First-principles data

LDA gives CaSnSe$_{2}$ (calcium tin selenide) (R$\bar{3}$m) a formation energy of -1.22 eV/atom.
PBEsol predicts that W$_{3}$TaGeSi$_{7}$ (P4mm) has a formation energy of -0.42 eV/atom.
HSE06 gives Mg$_{2}$As$_{2}$S$_{4}$BrCl (Cm) a formation energy of -0.92 eV/atom.
HSE06 gives CoPdPt$_{2}$N (cobalt palladium platinum nitride) (P4/mmm) (remark: doubtful) a formation energy of 0.16 eV/atom.
HSE06 gives C$_{3}$Si$_{11}$ (R3m) (remark: doubtful: it includes the strain energy of another functional's geometry) a formation energy of 0.32 eV/atom.
mBEEF gives AgAuIn$_{2}$Te$_{4}$ (silver gold indium telluride) (Fmm2) a formation energy of -0.36 eV/atom.
MS2 predicts that the Y-Ir-Ga compound YIrGa$_{5}$ (P4/mmm) has a formation energy of -0.60 eV/atom.
RPA@r2SCAN predicts that PNO (P3$_{2}$) has a formation energy of -1.13 eV/atom. When PNO (alloy, I-42d) is measured, the formation enthalpy is -371.7 kJ/mol (298 K, high-temperature solution calorimetry in sodium molybdate melt).
r2SCAN+D3(BJ)-ATM gives AgGa$_{5}$S$_{4}$Se$_{4}$ (P$\bar{4}$2m) a formation energy of -0.73 eV/atom.
OFR2 predicts that the Hf-Fe-Ni compound Hf$_{3}$Fe$_{2}$Ni (P4/mmm) has a formation energy of -0.34 eV/atom.
PBEsol gives Y$_{3}$GaN (yttrium gallium nitride) (Pm$\bar{3}$m) a formation energy of -1.08 eV/atom.
LDA predicts that Y$_{3}$AlO (yttrium aluminum oxide) (Pm$\bar{3}$m) has a formation energy of -1.59 eV/atom.
PET-OMat-S (machine-learned potential) gives Hf2NbCN2 (I4mm) a formation energy of -1.31 eV/atom.
vdW-DF-cx predicts that CaB$_{2}$SiO$_{6}$ (R$\bar{3}$) (remark: doubtful: it includes the strain energy of another functional's geometry) has a formation energy of -2.94 eV/atom.
PBEsol predicts that MgHg3ZnTe5 (R3m) has a formation energy of -0.32 eV/atom.
r2SCAN predicts that InRhTe$_{2}$ (indium rhodium telluride) (R$\bar{3}$m) has a formation energy of -0.23 eV/atom.